Computed values

monoclinic YSc<sub>6</sub>InN<sub>8</sub> (yttrium scandium indium nitride) (space group C2/m), at 3 GPa by DFT-PBEsol => atomic volume 11.7 A^3/atom
tetragonal Cu<sub>2</sub>InAlS<sub>4</sub> (copper indium aluminum sulfide) (space group I-4) by DFT-PBEsol => atomic volume 19.3 A^3/atom
monoclinic GeSi<sub>2</sub> (space group C2/m) by GFN1-xTB (tight binding) => atomic volume 22.8 A^3/atom
trigonal Ga<sub>2</sub>AlSb<sub>3</sub> (gallium aluminum antimonide) (space group P3m1) by DFT (LDA) => atomic volume 28.1 A^3/atom
zinc-blende boron phosphide (space group F-43m) by DFT-PBE => atomic volume 11.7 A^3/atom [experiment: volume 11.77 Å³/atom (diffraction)]
monoclinic Ge<sub>2</sub>NiSi<sub>2</sub>Ti (space group C2), at 10 GPa by DFT (r2SCAN) => atomic volume 13.3 A^3/atom
orthorhombic AlAsGa<sub>4</sub>P<sub>4</sub> (space group Imm2) by PET-OMat-S (machine-learned potential) => atomic volume 21.4 A^3/atom
In5P2Sb3 (space group Imm2), +2% uniaxial strain along [010] by DFT (r2SCAN) => atomic volume 31.4 A^3/atom
B2 AgMg (space group Pm-3m) by DFT-PBEsol => atomic volume 17.7 A^3/atom [experiment: volume 18.00 Å³/atom (diffraction)]
cubic fluorite stannic oxide, at 3 GPa by PBE+SOC => atomic volume 11.2 A^3/atom [experiment: SnO2 (P42/mnm) at ambient pressure: volume 11.92 Å³/atom (diffraction)]
trigonal MnOSZn (space group P3m1) by DFT-PBE => atomic volume 16.8 A^3/atom
triclinic CoKO<sub>8</sub>Si<sub>3</sub> (space group P-1) by PBE+U => atomic volume 15.0 A^3/atom
monoclinic Fe-Co-Ni compound Fe<sub>7</sub>Co<sub>5</sub>Ni<sub>2</sub> (space group P2/m), (001) in-plane biaxial strain of +2% by DFT-PBEsol => atomic volume 11.2 A^3/atom
rhombohedral Zr<sub>3</sub>N<sub>2</sub> (zirconium nitride) (space group R-3c), (10-10) in-plane biaxial strain of -0.5% by SevenNet-l3i5 (machine-learned potential) => atomic volume 14.6 A^3/atom
SiO2 (space group P6222) by DFT-PBEsol => atomic volume 13.9 A^3/atom [experiment: volume 13.23 Å³/atom (diffraction)]
rhombohedral VTaC<sub>2</sub> (vanadium tantalum carbide) (space group R-3m), under uniaxial strain of +1.5% in the [0001] direction by TPSS => atomic volume 10.2 A^3/atom
monoclinic RbLaMn<sub>4</sub>As<sub>4</sub> (rubidium lanthanum manganese arsenide) (space group C2/m) by DFT-PBE => atomic volume 21.4 A^3/atom
Ni8GeSi7 (space group Pm), +3% uniaxial strain along [100] by SevenNet-0 (machine-learned potential) => atomic volume 12.4 A^3/atom
Cu2InAlO4 (space group C2/m) by DFT-PBEsol => atomic volume 11.8 A^3/atom
trigonal C<sub>3</sub>Ge<sub>3</sub>Si<sub>5</sub>Sn (space group P3m1) by DFT-PBEsol => atomic volume 15.0 A^3/atom
TiSi2O6 (space group C2), -3% biaxial strain in the (001) plane by CHGNet 0.3.0 (machine-learned potential) => atomic volume 15.2 A^3/atom
ScGaAlN3 (space group P3m1) by DFT-PBEsol => atomic volume 9.7 A^3/atom
tetragonal W-Ni-Al compound WNiAl<sub>3</sub> (space group I4mm), at 7.5 GPa by DFT-PBE => atomic volume 13.6 A^3/atom
hexagonal cadmium(II) sulfide (space group P6<sub>3</sub>mc), under uniaxial strain of -0.75% in the [0001] direction by MACE-MPA-0 (machine-learned potential) => atomic volume 26.2 A^3/atom [experiment: unstrained CdS (F-43m): volume 24.81 Å³/atom (diffraction)]
hexagonal PdCo<sub>2</sub>RuGe<sub>2</sub> (palladium cobalt ruthenium germanide) (space group P-6m2) by PET-OMat-S (machine-learned potential) => atomic volume 13.4 A^3/atom
monoclinic Cd<sub>3</sub>HgSTe<sub>3</sub> (space group Pm), (100) in-plane biaxial strain of +1% by DFT-PBEsol => atomic volume 32.0 A^3/atom
monoclinic zirconium oxide, (001) in-plane biaxial strain of +1.5% by DFT-PBE => atomic volume 12.1 A^3/atom [experiment: unstrained ZrO2 (P21/c): volume 11.74 Å³/atom (diffraction)]
tetragonal O<sub>6</sub>TeV<sub>2</sub> (space group P4<sub>2</sub>/mnm) by PBE+U => atomic volume 11.2 A^3/atom
rhombohedral ordered Ge<sub>0.6</sub>Si<sub>0.4</sub> (space group R3m) by DFT-PBEsol => atomic volume 21.7 A^3/atom
rhombohedral ordered SnS<sub>0.5</sub>Se<sub>0.5</sub> (space group R-3m), (11-20) in-plane biaxial strain of -0.5% by DFT-PBEsol => atomic volume 24.8 A^3/atom
orthorhombic Mg-Pb compound MgPb (space group Pmma), (001) in-plane biaxial strain of -1.5% by MACE-MPA-0 (machine-learned potential) => atomic volume 26.0 A^3/atom
rhombohedral Sb<sub>3</sub>ScSe<sub>4</sub>Te<sub>2</sub> (space group R3m), under uniaxial strain of +1% in the [0001] direction by PBE+D3(BJ) => atomic volume 27.3 A^3/atom